We ran PET-OMAD-S (machine-learned potential) on hexagonal Ti3Sn (at 6 GPa) and found that its volume is 16.5 Å³/atom.
We ran PBEsol on hexagonal CsO in P-62m and found that its volume is 24.3 Å³/atom. In experiments on CsO (Immm), the volume is 26.11 Å³/atom (diffraction).
We ran PBE on an ultrathin sheet of GaS and found that its electron affinity is 3.93 eV.
We ran WC on cubic PdSe in Fm-3m and found that its density of states within about 0.2 eV of the Fermi level is 0.579 states/eV per atom, its mean Fermi velocity is 9.390 10⁵ m/s, its shear modulus (Hill average) is 26.13 GPa, its Young's modulus (Hill average) is 73.38 GPa, its elastic constant C11 is 248.5 GPa and its elastic constant C12 is 67.52 GPa.